1. TiVMo6 in P4/mmm: HISS+SOC calculated Eg 0.0 eV
2. Ba2PtCu in Amm2: HSE06 calculated Eg 0.0 eV
3. cadmium stannate in C2/m: HISS calculated Eg 2.9 eV
4. germanium diselenide in C222: optB88-vdW calculated Eg 0.0 eV; vs observed: GeSe2 (P21/c): band gap = 2.74 eV (at an unstated temperature)
5. GeSi5C6 in Pmm2: HSE06 calculated Eg 2.2 eV
6. In2GaPBi2 in P3m1: r²SCAN+D3(BJ)-ATM calculated Eg 0.0 eV
7. V4InGaC2 in P-6m2: HSE06 calculated Eg 0.0 eV
8. In3Al2P3Sb2 in R3m: HSE06 calculated Eg 0.2 eV